First-principles data

formula  space group  theory  volume [Å³/atom]  lab value
MnCr2O4  Fd-3m  r2SCAN+rVV10  10.6  volume 10.72 Å³/atom (diffraction)
thortveitite-type Mn2P2O7  C2/m  DFT (PBE)  11.8  volume 11.45 Å³/atom (diffraction)
Li₂BaSn  P6₃mc, No. 186  r2SCAN meta-GGA  30.8  -
ReN₂Cl₄  I4/m, No. 87  r2SCAN+rVV10  21.1  -
K₃Mg₂F₇  I4/mmm, No. 139  PBE0  14.1  -
SrTa₂O₆  P3̄1m, No. 162  DFT (PBE)  14.8  SrTa2O6 (Pnma): volume 13.12 Å³/atom (diffraction)
TiNb₂Ni₉  Pmmn, No. 59  r2SCAN meta-GGA  11.8  -
Rb₂CaCuF₆  P4/mmm, No. 123  r2SCAN meta-GGA  15.6  -
Th₂Pt₂In  P4/mbm, No. 127  r2SCAN meta-GGA  24.1  -
CsRb₃Cl₄  R3̄m, No. 166  r2SCAN+rVV10  36.6  -
RbNaFe₂O₄  I4̄, No. 82  r2SCAN meta-GGA  15.2  -
Pd₃Tl₂Se₂  R3̄m, No. 166  r2SCAN meta-GGA  21.3  -
Sc(OH)₂Br  P3̄m1, No. 164  r2SCAN+rVV10  14.5  -
K₃RhF₆  Fm3̄m, No. 225  r2SCAN meta-GGA  17.2  -
LiVO₂F  Cc, No. 9  r2SCAN+U+rVV10  9.6  -
Cu2GaTe2I  I-4m2  r2SCANh  27.4  -
half-Heusler TmNiSb  -  r2SCAN meta-GGA  20.3  volume 20.26 Å³/atom (diffraction)
TiNbN₂  R3m, No. 160  r2SCAN meta-GGA  10.2  -
Cu₂As₂O₇  C2/m, No. 12  r2SCAN meta-GGA  13.8  Cu2As2O7 (C2/c): volume 12.40 Å³/atom (293 K, diffraction)
Cd3GaSb3  P21  r2SCAN+rVV10  29.6  -
NbWB2  Amm2  DFT (PBE)  10.9  -
KAuO₂  P4/mbm, No. 127  r2SCAN meta-GGA  16.1  KAuO2 (Pmmm): volume 15.75 Å³/atom (diffraction)
AgAu₂SI  P4/nmm, No. 129  r2SCAN+rVV10  23.1  -
Chevrel MgMo₆Se₈  -  r2SCAN meta-GGA  20.6  -